Electronic dielectric constant: calculated and measured

### HfSSe (P-3m1)
| source | value | notes |
|---|---|---|
| PBE+D3(BJ) | 11.08 | calculated |
| expt. | 9.8 | CdI2 type, in the basal plane, 298 K, infrared reflectance |

### rhombohedral LaAlO3 (R-3c)
| source | value | notes |
|---|---|---|
| DFT-r2SCAN | 4.4 | calculated |
| DFT-PBE | 4.703 | calculated |
| DFT-PBEsol | 4.756 | calculated |
| DFT-HSE06 | 4.17 | calculated |
| r²SCAN+D4 | 4.401 | calculated |
| DFT (LDA) | 4.741 | calculated |
| r²SCAN shifted to the HSE06 gap | 4.09 | calculated |
| r²SCAN with independent particles and HSE06's gap | 4.07 | calculated |
| expt. | 4.51 | perovskite, single crystal, FTIR reflectivity with factorized TO-LO fit |

### RbF (Fm-3m)
| source | value | notes |
|---|---|---|
| DFT-PBE | 2.185 | calculated |
| DFT (LDA) | 2.229 | calculated |
| expt. | 1.93 | 293 K |
| expt. | 1.9 | table mostly at 300 K |
| expt. | 1.96 | - |

### Li2O (Fm-3m)
| source | value | notes |
|---|---|---|
| DFT-r2SCAN | 2.74 | calculated |
| r²SCANh | 2.68 | calculated |
| DFT-PBEsol | 2.956 | calculated |
| HSE06, on the structure from r²SCAN+rVV10 | 2.69 | calculated |
| DFT-HSE06 | 2.69 | calculated |
| DFT (LDA) | 2.921 | calculated |
| r²SCAN+D3(BJ)-ATM | 2.733 | calculated |
| DFT-PBE | 2.924 | calculated |
| expt. | 2.68 | infrared reflectivity |

### anatase (TiO2)
| source | value | notes |
|---|---|---|
| PBEsol+D3(BJ) | 6.654 | calculated |
| r²SCAN+D3(BJ)-ATM | 6.009 | calculated |
| DFT-r2SCAN | 6.01 | calculated |
| r²SCANh | 5.55 | calculated |
| DFT-PBEsol | 6.716 | calculated |
| DFT-PBE | 6.715 | calculated |
| DFT-HSE06 | 5.29 | calculated |
| DFT (LDA) | 6.735 | calculated |
| expt. | 6.25 | anatase, at 600 nm |

### chalcopyrite ZnSiP2
| source | value | notes |
|---|---|---|
| DFT-PBE | 10.56 | calculated |
| HSE06+D3 | 8.84 | calculated |
| DFT-r2SCAN | 9.49 | calculated |
| DFT-HSE06 | 8.86 | calculated |
| PBE0 | 8.68 | calculated |
| DFT (LDA) | 10.9 | calculated |
| DFT-PBEsol | 10.8 | calculated |
| r²SCAN with independent particles and HSE06's gap, on the r²SCAN structure | 9.05 | calculated |
| expt. | 9.6 | in the basal plane |
| expt. | 9.26 | in the basal plane, 300 K, infrared reflectivity |

### clausthalite (PbSe)
| source | value | notes |
|---|---|---|
| PBE0 | 15.5 | calculated |
| r²SCAN, on the r²SCAN+rVV10 structure | 17.6 | calculated |
| r²SCANh | 15.8 | calculated |
| DFT-HSE06 | 16.6 | calculated |
| r²SCAN0 | 14.5 | calculated |
| DFT-PBE | 20.2 | calculated |
| DFT-r2SCAN | 17.58 | calculated |
| RPBE | 18 | calculated |
| expt. | 24 | cubic |
| expt. | 22.9 | NaCl type, 300 K |
| expt. | 25.2 | rock-salt |
| expt. | 23 | rock-salt |

### rhombohedral NaN3
| source | value | notes |
|---|---|---|
| DFT-r2SCAN | 2.27 | calculated |
| DFT (LDA) | 2.439 | calculated |
| DFT-PBEsol | 2.347 | calculated |
| r²SCANh | 2.25 | calculated |
| DFT-HSE06 | 2.23 | calculated |
| r²SCAN shifted to the HSE06 gap | 2.91 | calculated |
| expt. | 2.2 | - |